thortveitite-type Sc2Si2O7: theory against experiment

Young's modulus: experiment: 229 GPa (beta (type C), ceramic, 300 K, nanoindentation) | calculated: PET-OMAD-S (machine-learned potential) 183.3 GPa; CHGNet 0.3.0 (machine-learned potential) 146.4 GPa; GGA-PBE 187 GPa; r2SCAN+U 204 GPa; GGA-PBEsol 190 GPa; HSE 207 GPa; MACE-MPA-0 (machine-learned potential) 186.1 GPa; r2SCAN+rVV10 204 GPa; r²SCAN 204 GPa; rigid-ion Morse (force field) 217.7 GPa; SevenNet-l3i5 (machine-learned potential) 182.8 GPa
Thermal expansion at 300 K: experiment: 5.4 10⁻⁶/K (polycrystal, 295 to 1523 K, dilatometry up to 1250 °C); 5.37 10⁻⁶/K (ceramic, 298 to 1723 K) | calculated: r²SCAN 2.6 10⁻⁶/K; first-order quasi-harmonic phonons in HSE06 (with r2SCAN's k-mesh correction) 2.8 10⁻⁶/K; GGA-PBEsol 1.952 10⁻⁶/K; fully quasi-harmonic phonons in HSE06 (with r2SCAN's k-mesh correction) 2.8 10⁻⁶/K; PET-OMAD-S (machine-learned potential) 1.73 10⁻⁶/K; r2SCAN, quasi-harmonic to first order 2.6 10⁻⁶/K
Density: experiment: 3.39 g/cm³ | calculated: r2SCAN+rVV10 3.41 g/cm³; r2SCAN+U 3.39 g/cm³; r2SCAN0 3.43 g/cm³; r²SCAN 3.39 g/cm³; GGA-PBE 3.304 g/cm³; HSE 3.39 g/cm³; derived from the RPA on the volume (on r2SCAN's orbitals) 3.38 g/cm³; DFT-LDA 3.471 g/cm³; GGA-PBEsol 3.387 g/cm³; PBE0 3.39 g/cm³
Volume: experiment: 11.47 Å³/atom (diffraction) | calculated: MS1 11.73 Å³/atom; SCAN+rVV10 11.45 Å³/atom; r2SCAN+D3(BJ)-ATM 11.44 Å³/atom; optB86b-vdW 11.62 Å³/atom; BEEF-vdW 11.87 Å³/atom; GGA-PBE 11.79 Å³/atom; HSE 11.49 Å³/atom; DFT-LDA 11.2 Å³/atom; PBE0 11.48 Å³/atom; PET-OMat-S+D3(BJ) (machine-learned potential) 11.62 Å³/atom; MACE-MPA-0+D3(BJ) (machine-learned potential) 11.66 Å³/atom; r²SCAN 11.5 Å³/atom; PET-OMat-S (machine-learned potential) 11.83 Å³/atom; GGA-PBEsol 11.5 Å³/atom
Lattice thermal conductivity at 300 K: experiment: 9.3 W/(m K) (thermal conductivity, polycrystal, 295 K, steady-state thermoreflectance) | calculated: Boltzmann equation in PET-OMat, on a structure that the potential relaxed and DFT didn't, by the Boltzmann equation in a learned potential 8.15 W/(m K); PET-MAD-S 1.6+D3(BJ) (machine-learned potential) 9.617 W/(m K); Boltzmann equation in PET-MAD, on a structure that the potential relaxed and DFT didn't, by the Boltzmann equation in a learned potential 9.75 W/(m K); r²SCAN 10.28 W/(m K); Boltzmann equation in r2SCAN 9.91 W/(m K); Boltzmann equation in the hybrid HSE06, by the Boltzmann equation in HSE06 10.49 W/(m K); GGA-PBEsol 8.68 W/(m K); PET-MAD-S 1.6 (machine-learned potential) 9.71 W/(m K)